Compound & Space group & Functional & Shear modulus [GPa] & Young's modulus [GPa] & observed \\
\hline
LiTiTa$_3$N$_5$ & Cmcm & r²SCAN & 212 & 513 & - \\
Na2C12(BH4) & P3m1 & r²SCAN+rVV10 & 81 & 196 & - \\
Nb$_2$S & P4/nmm & r²SCAN & 51 & 124 & - \\
CsHf$_4$Ti$_2$Si$_{10}$Te$_2$ & P$\bar{4}$m2 & r²SCAN+rVV10 & 71 & 171 & - \\
FeRuIrGe & P4/nmm & r²SCAN & 70 & 192 & - \\
CsSbN$_2$ & Pbca & r²SCAN+rVV10 & 31 & 82 & - \\
Hf$_2$RePt & Fm$\bar{3}$m & r²SCAN & 66 & 178 & - \\
Ti$_3$VO$_6$ & R$\bar{3}$ & r²SCAN & 85 & 227 & - \\
Pt$_{15}$MoS$_{16}$ & I$\bar{4}$ & r²SCAN & 51 & 137 & - \\
Ni$_4$VW$_3$O$_{16}$ & P2 & r²SCAN & 70 & 186 & - \\
MoZn$_4$In$_7$Sn$_4$Sb$_{16}$ & P$\bar{4}$ & r²SCAN+rVV10 & 18 & 49 & - \\
Cu3AsTe4 & Pmn21 & r²SCAN & 22 & 58 & - \\
Co3IrSb4S4 & R3 & r²SCAN & 93 & 222 & - \\
NaTcO3 & P21/m & r²SCAN & 71 & 176 & - \\
Ni3CuZn4 & P4/mmm & r²SCAN & 54 & 146 & - \\
Sc$_2$SnO & P3$_1$21 & r²SCAN & 39 & 101 & - \\
Ga$_2$GeS$_2$ & P$\bar{3}$m1 & r²SCAN+D4 & 24 & 59 & - \\
AgRu(SO$_4$)$_2$ & C2/m & r²SCAN & 27 & 70 & - \\
TaVBC & Cmcm & GGA-PBEsol & 203 & 500 & - \\
lithium metavanadate (LiVO$_3$) & R$\bar{3}$ & r²SCAN+U & 56 & 141 & - \\
potassium hexafluorocuprate(III) (K$_3$CuF$_6$) & Ia$\bar{3}$ & r²SCAN & 13 & 35 & - \\
LaHf$_2$NbC$_2$N$_2$ & R$\bar{3}$m & r²SCAN & 157 & 385 & - \\
Ga$_{11}$ZrO$_{18}$ & Cm & r²SCAN & 64 & 171 & - \\
ZrOSe & R$\bar{3}$m & r²SCAN+rVV10 & 32 & 80 & - \\
θ-copper dialuminide & - & r²SCAN & 44 & 116 & shear modulus 41.4 GPa (4.2 K, ultrasonic pulse-echo), Young's modulus 105 GPa (body-centred tetragonal) \\
Tl$_2$Ba$_2$O$_3$ & R$\bar{3}$m & r²SCAN+rVV10 & 19 & 49 & - \\
TaReO$_6$ & Pc & r²SCAN & 44 & 106 & - \\
Rb$_2$KGaO(O$_2$)$_2$ & P$\bar{1}$ & r²SCAN & 18 & 46 & - \\
Ni$_5$GaAs & P4/mmm & r²SCAN & 85 & 222 & - \\
Ba$_9$La$_2$S$_{12}$ & C2/m & r²SCAN+rVV10 & 25 & 63 & - \\
Ti$_2$TaN$_3$ & P6$_3$/mmc & r²SCAN & 216 & 529 & - \\
CoTcN2 & P-6m2 & r²SCAN & 114 & 298 & - \\